{"compound": "low-density amorphous InGaZnO4 (5.24 g/cm³)", "system": "In atom (neighbours O at 2.00, 2.18, 2.21 and 2.22 Å; nearest metal In at 3.03 Å; 2.19 Å from the defect) with the most spin in its sphere at an O vacancy (charge +1; the missing O was bonded to 2 In and 2 Zn; nearest metals In at 2.2 Å, Zn at 2.4 Å, In at 2.5 Å, Zn at 2.6 Å and Ga at 3.7 Å)", "method": "LAK on r2SCAN geometries", "remark": "a learned potential made the glass; this form is never the stable one in HSE06", "s-channel spin population in the atom's projector augmented-wave sphere [electrons]": 0.079, "p contribution to the atom's net spin in its projector augmented-wave (PAW) sphere [electrons]": 0.056, "d contribution to the atomic spin moment inside the PAW sphere [electrons]": 0.002}
{"compound": "Ga–Sb bond cleavage in Ga(OH)2(H2O)-SbH2 (a cluster model of GaSb) by HCl in aqueous solution", "system": "3 more waters included explicitly, 1 mol dm⁻³ etchant with its components already associated, metal first takes up the new ligand", "method": "B3LYP-D4/C-PCM", "remark": "this method missed its lab check; the metal has fewer neighbors than in many solids, so may react far more easily than its film; the metal may hold too few waters; ωB97M-V's barriers on metals are below measured ones", "G(top) − G(bottom) at 25 °C for the two points that set the ωB97M-V barrier [kJ mol⁻¹]": 99.5}
{"compound": "the aqueous equilibrium [Hf(C3H2O4)(OH)2(H2O)3] ⇌ [Hf(C3H2O4)(OH)3(H2O)]⁻ + H2O + H⁺", "system": "ligand, in any protonation state: malonate", "method": "ωB97M-V/C-PCM//B3LYP-D4 with no outer waters and a literature proton hydration energy", "remark": "the same calculation in ωB97M-V/SMD missed its lab check", "acid ionization constant (pK_a) at 25 °C": -0.4}
{"compound": "hydroxylated α-cristobalite SiO2(101) (single silanols, 4.9 OH/nm²)", "system": "Al atom (bonded to 3 O, and to O of the surface) of intact adsorbed Al(OMe)3, adsorption density 0.61 nm⁻²", "method": "r2SCAN ΔSCF on r2SCAN+rVV10 geometries", "remark": "not checked against measurements", "core-level Al 2p3/2 binding-energy shift (relative to Al bonded to 3 O in gaseous Al(OMe)3) [eV]": -0.58, "initial-state part of the Al 2p3/2 shift (relative to Al bonded to 3 O in gaseous Al(OMe)3) [eV]": 0.14, "final-state (screening) part of the Al 2p3/2 shift (relative to Al bonded to 3 O in gaseous Al(OMe)3) [eV]": -0.72}
{"compound": "uncovered Ru(0001) surface", "system": "reaction MoCl4* → MoCl3* + Cl* (further dissociation; following MoCl5 → MoCl4* + Cl*; the grafted Mo is bonded to one Ru of the surface), surface cell area 1.01 nm²", "method": "r2SCAN+rVV10", "remark": "not checked against measurements", "reaction energy to the product, at the best site found [eV]": 0.31}
{"compound": "β-silicon nitride", "system": "Pt_Si, spin-polarized, total moment 1 μB at charge state -3 and 0 μB at charge state -4", "method": "HSE06 + one-dimensional multiphonon theory", "remark": "an unsure charge correction; the repulsion is overstated; depends on where the coupling is taken; such values missed their lab check badly, and real capture can be far faster", "direct NMP electron capture cross section, 300 K, charge state -3 [cm²]": 6.9e-23, "direct NMP electron capture cross section, 450 K, charge state -3 [cm²]": 7.3e-22, "electron capture coefficient Cn at 300 K by direct multiphonon capture, initial charge state -3 [cm³/s]": 9.5e-16, "activation energy of the electron capture cross-section near 300 K, charge state -3 [eV]": 0.16}
{"compound": "hydroxylated HfO2 (monoclinic) (-111), 2.3 terminal + 2.3 bridging OH/nm^2", "system": "reaction O-H* + AlEt3 → O-AlEt2* + C2H6 (first ligand exchange), surface cell area 1.31 nm²", "method": "ωB97M-V//r2SCAN+rVV10", "remark": "r2SCAN+rVV10 missed its lab check on barriers; other bonds change too", "activation energy with respect to the adsorbed reactant [eV]": 0.61, "ΔETS with reactants at infinite separation as reference [eV]": -1.56, "Eb,rev referenced to the adsorbed products [eV]": 1.11}
{"compound": "180° ferroelectric domain wall lying in the (11-20) plane of wurtzite Al0.667Yb0.333N", "system": "armchair polarity-inversion boundary, single sample of random alloy occupancy over 240 sites", "method": "r2SCAN+rVV10", "a-axis lattice parameter (single domain) [Å]": 3.330, "single-domain lattice constant c [Å]": 5.092}
{"compound": "the gas-phase dissociative electron attachment e⁻ + CoCl2(tmeda) → CoCl(tmeda) + Cl⁻", "system": "tmeda: tetramethylethylenediamine", "method": "PBE0-D3(BJ)//ωB97X-D3(BJ)", "remark": "not checked against measurements", "thermochemical reaction threshold ΔE(0 K) [eV]": 0.84}
{"compound": "adsorbed AlH(CH3)F on Al-terminated Al3Ta(110)", "method": "r2SCAN+rVV10//rev-vdW-DF2", "remark": "the same calculation in rev-vdW-DF2 missed its lab check on binding energies", "harmonic Gibbs free energy of adsorption at 10 Pa and 200 °C [eV]": -0.94, "harmonic Gibbs free energy of adsorption at 10 Pa and 300 °C [eV]": -0.66, "harmonic Gibbs free energy of adsorption at 10 Pa and 400 °C [eV]": -0.38}
{"compound": "diamond (carbon)", "system": "Cu_i, charge +1, defect conc. 1E20 cm-3, w/o free-carrier scattering", "method": "r2SCAN + T-matrix and Boltzmann transport", "remark": "this method missed its lab check on dopants that give free carriers; rough, as a distortion around the defect is nearly unstable", "mean phonon scattering rate at 4 THz due solely to defect-induced IFC changes [ns⁻¹]": 1600, "mean phonon scattering rate at 6 THz due solely to defect-induced IFC changes [ns⁻¹]": 290, "mean phonon scattering rate at 8 THz due solely to defect-induced IFC changes [ns⁻¹]": 190, "mean phonon scattering rate at 12 THz due solely to defect-induced IFC changes [ns⁻¹]": 130, "mean phonon scattering rate at 16 THz due solely to defect-induced IFC changes [ns⁻¹]": 250, "mean phonon scattering rate at 24 THz due solely to defect-induced IFC changes [ns⁻¹]": 230}
{"compound": "W substituting for Hf in amorphous Hf41Si11N48", "system": "average over sites", "method": "PBEsol on r2SCAN geometries", "remark": "not checked against measurements; a learned potential made the glass", "E_f of the substitutional defect relative to bulk W and bulk Hf [eV]": 3.08}
{"compound": "a-Al2O3 with a surface OH coverage of 7.2 per nm²", "system": "reaction O-H* + PH2(tBu) → O-PH(tBu)* + H2 (PH2(tBu) = (tert-butyl)phosphine), 1.11 nm² surface unit cell", "method": "r2SCAN+rVV10", "remark": "not checked against measurements; one patch of a glass that a learned potential made; the slab has a lower form", "E(adsorbed products) − E(separated reactants) [eV]": -0.55, "overall reaction energy, separated reactants to separated products [eV]": -0.48, "desorption energy of the gaseous by-product [eV]": 0.06}
{"compound": "the reaction SiCH3* → CH3* + Si* on Co(0001)", "method": "optB88-vdW//rev-vdW-DF2", "remark": "not checked against measurements", "ΔE_rxn (species adsorbed separately) [eV]": 0.61}
{"compound": "gas-phase reaction Sb(OEt)3 + HF → SbF(OEt)2 + EtOH", "method": "CCSD(T)//PBE0-D3(BJ)", "remark": "not checked against measurements; the reactants first form a complex; the barrier from the reactants' complex may be much higher", "enthalpy of activation at 298 K (one step, relative to separated reactants) [kJ mol⁻¹]": -7.1}
{"compound": "Ti2Pd3", "space_group": "Cmcm", "system": "lattice constants ordered c < b < a", "method": "r²SCAN", "cell length a [Å]": 14.296, "b [Å]": 4.690, "c-axis length [Å]": 4.597, "experimental value": "a = 14.33, b = 4.64, c = 4.61 Å (diffraction, on the paper's own axes)"}
{"compound": "hydroxylated m-ZrO2(-111) with 4.5 bridging OH/nm²", "system": "reaction Ru(tmm)(CO)3 → Ru(tmm)(CO)2* + CO (Ru(tmm)(CO)3 = tricarbonyl(trimethylenemethane)ruthenium) at a full inhibitor layer of bis(dimethylamino)dimethylsilane (bound by SiMe2(NMe2)2 + H* → SiC4H12N* + C2H7N; 2.3 per nm²), less one molecule per cell,, 1.33 nm² surface unit cell", "method": "ωB97M-V//r2SCAN+rVV10", "remark": "not checked against measurements", "E(adsorbed products) − E(separated reactants) [eV]": -0.24, "overall reaction energy, separated reactants to separated products [eV]": -0.10}
{"compound": "4H-silicon carbide", "space_group": "P63mc", "system": "Fe_i, 4H polytype, charge 0, spin 1, about C3v symmetry, nucleus: C with 4 Si at 1.81 to 1.96 Å and 1 Fe at 2.05 Å, 2.05 Å from the atom with the most spin, mean of 3 alike", "method": "PBEsol on HSE06 geometries", "¹³C isotropic hyperfine parameter a_iso [MHz]": -0.61, "b(¹³C) (where A∥ = a + 2b) [MHz]": 2.15, "spin-up minus spin-down electron count in the atom's Voronoi cell [electrons]": 0.031}
{"compound": "bixbyite In2O3", "space_group": "Ia-3", "system": "C on O's site next to Mo on In's site, charge +1, C1 symmetry, local vibrational mode: the only one, mainly a stretch of Mo-C", "method": "r²SCAN", "remark": "its lab check passed, but had no case like this", "harmonic frequency [1/cm]": 995, "harmonic frequency with ¹³C substituted for ¹²C at the defect C atom [1/cm]": 960}
{"compound": "Ni_ad on Si-terminated NiSi(101) (MnP prototype)", "system": "top atoms rearranged into the most stable geometry found in the bulk-terminated surface cell", "method": "RPBE + transition-state theory with r2SCAN vibrations", "remark": "the same calculation in r2SCAN missed its lab check on pure metals' adatoms; may depend on the cell's size; this form of the face wouldn't be stable in equilibrium", "log10 D_defect (cm²/s) at 300 °C, ∥ [010]": -7.8}
{"compound": "D022 titanium trialuminide", "space_group": "I4/mmm", "system": "Al3Ti-type structure", "method": "GGA-PBEsol", "cell length a [Å]": 3.8157, "c-axis length [Å]": 8.5505, "experimental value": "a = 3.84, c = 8.596 Å (tI8)"}
{"compound": "gas-phase electron-impact dissociative ionization SrO + e⁻ → O⁺ + Sr + 2e⁻", "method": "CCSD(T)//ωB97X-D3(BJ)", "remark": "not checked against measurements", "thermochemical reaction threshold ΔE(0 K) [eV]": 17.61}
{"compound": "Nb2CAs MAX phase", "system": "structure optimized with r2SCAN", "method": "r²SCAN", "product of bulk resistivity and electron mean free path for current along a, with constant mean free path [×10⁻¹⁶ Ω m²]": 13.8, "(ρ₀λ)_c, constant mean free path [×10⁻¹⁶ Ω m²]": 10.8, "resistivity-mean free path product ρλ in the constant-λ approximation (from the orientationally averaged conductivity) [×10⁻¹⁶ Ω m²]": 12.7}
{"compound": "Br-covered Ag(111) (3.5 Br atoms per nm² on the terrace)", "system": "etch step *AgBr + *Br → AgBr2(g) (the Ag is an adatom, and takes Br from the terrace), surface unit cell of 1.15 nm²", "method": "r2SCAN+rVV10", "remark": "another form of the site takes a further ligand with no barrier; the open-shell product is less sure", "zero-point correction to the reaction energy to the separated products [eV]": -0.01}